First-principles data

Q: What does r²SCAN give for Nowotny–Juza LiZnAs?
A: The volume per atom is 17.2 Å^3/atom.

Task: estimate the r²SCAN result for MoSBr (F-43m).
Answer: volume per atom 21.0 Å^3/atom

Q: What does r²SCAN give for As4 Si1 Sn1 Zn2 (I4̄2m, #121)?
A: The volume per atom is 23.2 Å^3/atom.

Q: What does r²SCAN give for Cu2 H3 K1 O10 Se2 (C2/m, #12)?
A: The volume per atom is 11.4 Å^3/atom.

Q: What does r2SCAN+U give for Cr1 F9 Ti2 (C2, #5)?
A: The volume per atom is 14.8 Å^3/atom.

As measured, Er(SeO3)Cl (Pnma) has a volume of 18.20 Å³/atom (diffraction).
Q: What does r²SCAN give for Er(SeO3)Cl (Pnma)?
A: The volume per atom is 18.1 Å^3/atom.

Experimentally, SiC (R3m) has a volume of 10.37 Å³/atom (24-layer polytype, diffraction).
Q: What does r²SCAN give for 24R-SiC (R3m, #160)?
A: The volume per atom is 10.3 Å^3/atom.

Q: What does r2SCAN+rVV10 give for Ag1 In1 Mn2 Te4 (I4̄2m, #121)?
A: The volume per atom is 32.0 Å^3/atom.

Task: estimate the r²SCAN result for Ca1 Ge2 O7 Zr1 (C2, #5).
Answer: volume per atom 13.4 Å^3/atom

Q: What does r2SCAN+U+rVV10 give for Cs1 I3 Ti1 (C2/c, #15)?
A: The volume per atom is 39.8 Å^3/atom.

Experiment gives Ba2GdNbO6 (I4/m) a volume of 15.33 Å³/atom (diffraction).
Task: estimate the r²SCAN result for Ba2GdNbO6 (I4/m).
Answer: volume per atom 15.4 Å^3/atom

In experiments on NpO2 (Fm-3m), the volume is 13.37 Å³/atom (diffraction).
Q: What does r²SCAN give for fluorite NpO₂?
A: The volume per atom is 13.3 Å^3/atom.

As measured, CaB2O2(OH)4 (C2/c) has a volume of 8.18 Å³/atom (diffraction).
Q: What does r²SCAN give for CaB2O2(OH)4 (C2/c)?
A: The volume per atom is 8.1 Å^3/atom.

Q: What does r²SCAN give for Cl2 F1 Tb1 (C2/c, #15)?
A: The volume per atom is 20.7 Å^3/atom.

Task: estimate the r²SCAN result for Hf5 K4 O12 (P3̄m1, #164).
Answer: volume per atom 14.3 Å^3/atom

Task: estimate the r²SCAN result for GeAs4S8 (F-43m).
Answer: volume per atom 22.8 Å^3/atom